Simulation summary

PET-OMat-S (machine-learned potential) gives Ni2AuZn in I4/mmm an elastic stiffness constant C44 of 77.54 GPa, a Hill-averaged Poisson ratio of 0.363, a speed of sound (longitudinal, polycrystalline) of 4.269 km s⁻¹, a polycrystalline shear wave velocity of 1.977 km s⁻¹ and a Debye temperature from elastic wave velocities of 280.3 K. vdW-DF3-opt2 predicts that NaCuSe in P6_3/mmc has an elastic stiffness constant C44 of 14.29 GPa, a Hill-averaged Poisson ratio of 0.277, a speed of sound (longitudinal, polycrystalline) of 3.990 km s⁻¹, a polycrystalline shear wave velocity of 2.217 km s⁻¹ and a Debye temperature from elastic wave velocities of 271.6 K. SevenNet-l3i5+D3(BJ) (machine-learned potential) predicts that Mg2GeTe4 in I-42m (in the unit cell of Mg2SiTe4) has an elastic stiffness constant C44 of 15.72 GPa, a Hill-averaged Poisson ratio of 0.372, a speed of sound (longitudinal, polycrystalline) of 2.803 km s⁻¹, a polycrystalline shear wave velocity of 1.267 km s⁻¹ and a Debye temperature from elastic wave velocities of 132.7 K. PET-OMat-S (machine-learned potential) predicts that SrNiO2 in P4/mmm has an elastic stiffness constant C44 of 41.46 GPa, a Hill-averaged Poisson ratio of 0.240, a speed of sound (longitudinal, polycrystalline) of 5.676 km s⁻¹, a polycrystalline shear wave velocity of 3.320 km s⁻¹ and a Debye temperature from elastic wave velocities of 459.6 K. MACE-MPA-0 (machine-learned potential) gives Ag2In2SnSb in R3m an elastic stiffness constant C44 of 12.74 GPa, a Hill-averaged Poisson ratio of 0.410, a speed of sound (longitudinal, polycrystalline) of 2.850 km s⁻¹, a polycrystalline shear wave velocity of 1.112 km s⁻¹ and a Debye temperature from elastic wave velocities of 126.3 K. PET-OMAD-S (machine-learned potential) predicts that BaNbAs2 in R-3m has an elastic stiffness constant C44 of 66.30 GPa, a Hill-averaged Poisson ratio of 0.269, a speed of sound (longitudinal, polycrystalline) of 4.551 km s⁻¹, a polycrystalline shear wave velocity of 2.559 km s⁻¹ and a Debye temperature from elastic wave velocities of 294.6 K. PET-OMAD-S (machine-learned potential) gives In3Al4AsP6 in R3m an elastic stiffness constant C44 of 29.65 GPa, a Hill-averaged Poisson ratio of 0.296, a hardness (Vickers, empirical estimate) of 5.164 GPa, a speed of sound (longitudinal, polycrystalline) of 5.644 km s⁻¹, a polycrystalline shear wave velocity of 3.039 km s⁻¹ and a Debye temperature from elastic wave velocities of 356.0 K. MACE-MPA-0+D3(BJ) (machine-learned potential) gives TiNBr in R-3m an elastic stiffness constant C44 of 4.21 GPa and a Hill-averaged Poisson ratio of 0.359. SevenNet-l3i5 (machine-learned potential) predicts that CaAgBr4 in I4/mcm has an elastic stiffness constant C44 of 4.59 GPa, a Hill-averaged Poisson ratio of 0.398, a speed of sound (longitudinal, polycrystalline) of 2.815 km s⁻¹, a polycrystalline shear wave velocity of 1.157 km s⁻¹ and a Debye temperature from elastic wave velocities of 125.4 K. MACE-MPA-0 (machine-learned potential) gives Zr5Cu3 in P4/mmm an elastic stiffness constant C44 of 56.93 GPa, a Hill-averaged Poisson ratio of 0.337, a speed of sound (longitudinal, polycrystalline) of 4.704 km s⁻¹, a polycrystalline shear wave velocity of 2.335 km s⁻¹ and a Debye temperature from elastic wave velocities of 292.1 K. PET-OMat-S (machine-learned potential) predicts that MgHf2B6 in P6/mmm has an elastic stiffness constant C44 of 190.3 GPa, a Hill-averaged Poisson ratio of 0.139, a speed of sound (longitudinal, polycrystalline) of 7.630 km s⁻¹, a polycrystalline shear wave velocity of 4.940 km s⁻¹ and a Debye temperature from elastic wave velocities of 752.2 K. DFT-PBEsol predicts that Mg3PN3 in P6_3/mmc has an elastic stiffness constant C44 of 82.46 GPa, a Hill-averaged Poisson ratio of 0.302, a speed of sound (longitudinal, polycrystalline) of 7.805 km s⁻¹, a polycrystalline shear wave velocity of 4.156 km s⁻¹ and a Debye temperature from elastic wave velocities of 587.7 K. MACE-MPA-0 (machine-learned potential) gives Pb7S2Se2Te3 in R-3m an elastic stiffness constant C44 of 31.52 GPa, a Hill-averaged Poisson ratio of 0.281, a speed of sound (longitudinal, polycrystalline) of 3.028 km s⁻¹, a polycrystalline shear wave velocity of 1.671 km s⁻¹ and a Debye temperature from elastic wave velocities of 175.6 K. Stillinger-Weber (force field) predicts that Cd3Hg2ZnSe6 in P3m1 has an elastic stiffness constant C44 of 22.14 GPa, a Hill-averaged Poisson ratio of 0.297, a speed of sound (longitudinal, polycrystalline) of 3.695 km s⁻¹, a polycrystalline shear wave velocity of 1.987 km s⁻¹ and a Debye temperature from elastic wave velocities of 220.4 K. SevenNet-l3i5 (machine-learned potential) predicts that ZrNbCoSi2 in I-4m2 has an elastic stiffness constant C44 of 54.54 GPa, a Hill-averaged Poisson ratio of 0.364, a speed of sound (longitudinal, polycrystalline) of 5.992 km s⁻¹, a polycrystalline shear wave velocity of 2.769 km s⁻¹ and a Debye temperature from elastic wave velocities of 369.6 K. SevenNet-l3i5 (machine-learned potential) gives Co2NiO3 in P-3m1 (remark: not the ground state; doubtful: it relaxed to a cell whose proportions differ from the given one's by over 8%) an elastic stiffness constant C44 of 50.39 GPa, a Hill-averaged Poisson ratio of 0.319, a speed of sound (longitudinal, polycrystalline) of 5.768 km s⁻¹, a polycrystalline shear wave velocity of 2.976 km s⁻¹ and a Debye temperature from elastic wave velocities of 465.3 K. MACE-MPA-0 (machine-learned potential) predicts that Cs3K3P2 in R-3m has an elastic stiffness constant C44 of 5.44 GPa and a Hill-averaged Poisson ratio of 0.371. SevenNet-l3i5+D3(BJ) (machine-learned potential) predicts that Ba3Mg2Cu2Bi4 in P-3m1 has an elastic stiffness constant C44 of 17.67 GPa, a Hill-averaged Poisson ratio of 0.332, a speed of sound (longitudinal, polycrystalline) of 3.088 km s⁻¹, a polycrystalline shear wave velocity of 1.548 km s⁻¹ and a Debye temperature from elastic wave velocities of 163.7 K. Measurements on Ba2CoWO6 (Fm-3m) find an ordered moment of 2 μB (cubic double perovskite, rock-salt ordered, powder, for Co, 2 K, neutron diffraction). DFT-PBEsol predicts that double perovskite Ba2CoWO6 has an elastic stiffness constant C44 of 85.66 GPa, a maximum site-projected spin moment of 2.587 μB, a Hill-averaged Poisson ratio of 0.314, a speed of sound (longitudinal, polycrystalline) of 5.440 km s⁻¹, a polycrystalline shear wave velocity of 2.833 km s⁻¹ and a Debye temperature from elastic wave velocities of 402.4 K. PET-OMat-S (machine-learned potential) predicts that FeRu5Si4 in P4/mmm (remark: not the ground state) has an elastic stiffness constant C44 of 83.71 GPa, a Hill-averaged Poisson ratio of 0.304, a speed of sound (longitudinal, polycrystalline) of 6.528 km s⁻¹, a polycrystalline shear wave velocity of 3.466 km s⁻¹ and a Debye temperature from elastic wave velocities of 493.5 K. MACE-MPA-0 (machine-learned potential) gives TiMnS8 in P422 an elastic stiffness constant C44 of 8.66 GPa, a Hill-averaged Poisson ratio of 0.317, a speed of sound (longitudinal, polycrystalline) of 4.820 km s⁻¹, a polycrystalline shear wave velocity of 2.496 km s⁻¹ and a Debye temperature from elastic wave velocities of 313.8 K. SevenNet-0 (machine-learned potential) gives MnRh2Sb in I4/mmm (remark: doubtful: it relaxed to a cell whose proportions differ from the given one's by over 8%) an elastic stiffness constant C44 of 23.11 GPa, a Hill-averaged Poisson ratio of 0.456, a speed of sound (longitudinal, polycrystalline) of 4.293 km s⁻¹, a polycrystalline shear wave velocity of 1.219 km s⁻¹ and a Debye temperature from elastic wave velocities of 165.3 K. DFT-PBEsol gives BaSrPb in P4/nmm an elastic stiffness constant C44 of 9.94 GPa, a Hill-averaged Poisson ratio of 0.268, a speed of sound (longitudinal, polycrystalline) of 2.604 km s⁻¹, a polycrystalline shear wave velocity of 1.466 km s⁻¹ and a Debye temperature from elastic wave velocities of 140.0 K. MACE-MPA-0 (machine-learned potential) gives Nb4B2PtSe in P-6m2 an elastic stiffness constant C44 of 60.50 GPa, a Hill-averaged Poisson ratio of 0.308, a speed of sound (longitudinal, polycrystalline) of 4.877 km s⁻¹, a polycrystalline shear wave velocity of 2.571 km s⁻¹ and a Debye temperature from elastic wave velocities of 346.6 K. PET-MAD-S 1.6 (machine-learned potential) predicts that Hg4S2SeTe in I-42m has an elastic stiffness constant C44 of 19.58 GPa, a Hill-averaged Poisson ratio of 0.375, a speed of sound (longitudinal, polycrystalline) of 2.937 km s⁻¹, a polycrystalline shear wave velocity of 1.315 km s⁻¹ and a Debye temperature from elastic wave velocities of 143.3 K. DFT-r2SCAN predicts that full-Heusler TiRu2Ga has an elastic stiffness constant C44 of 111.5 GPa, a Hill-averaged Poisson ratio of 0.312, a speed of sound (longitudinal, polycrystalline) of 6.199 km s⁻¹, a polycrystalline shear wave velocity of 3.242 km s⁻¹ and a Debye temperature from elastic wave velocities of 448.4 K. DFT-PBEsol gives Cd2Hg2SeTe3 in P3m1 an elastic stiffness constant C44 of 11.31 GPa, a Hill-averaged Poisson ratio of 0.361, a speed of sound (longitudinal, polycrystalline) of 2.977 km s⁻¹, a polycrystalline shear wave velocity of 1.387 km s⁻¹ and a Debye temperature from elastic wave velocities of 145.0 K. MACE-MPA-0 (machine-learned potential) predicts that Ce2Rh3Al in R-3m has an elastic stiffness constant C44 of 23.12 GPa and a Hill-averaged Poisson ratio of 0.354. PET-MAD-S 1.6 (machine-learned potential) predicts that BaBi in P-6m2 (remark: doubtful) has an elastic stiffness constant C44 of 18.30 GPa, a Hill-averaged Poisson ratio of 0.233, a speed of sound (longitudinal, polycrystalline) of 2.906 km s⁻¹, a polycrystalline shear wave velocity of 1.714 km s⁻¹ and a Debye temperature from elastic wave velocities of 159.0 K. MACE-MPA-0 (machine-learned potential) predicts that MgPdRuGe2 in I-4m2 has an elastic stiffness constant C44 of 1.33 GPa and a Hill-averaged Poisson ratio of 0.460. SevenNet-0 (machine-learned potential) predicts that Cu4Ag5 in I4/mmm has an elastic stiffness constant C44 of 34.88 GPa, a Hill-averaged Poisson ratio of 0.389, a speed of sound (longitudinal, polycrystalline) of 3.767 km s⁻¹, a polycrystalline shear wave velocity of 1.608 km s⁻¹ and a Debye temperature from elastic wave velocities of 217.8 K. MACE-MPA-0 (machine-learned potential) gives MgInCoCl6 in P312 an elastic stiffness constant C44 of 8.17 GPa, a Hill-averaged Poisson ratio of 0.249, a speed of sound (longitudinal, polycrystalline) of 3.298 km s⁻¹, a polycrystalline shear wave velocity of 1.908 km s⁻¹ and a Debye temperature from elastic wave velocities of 214.5 K.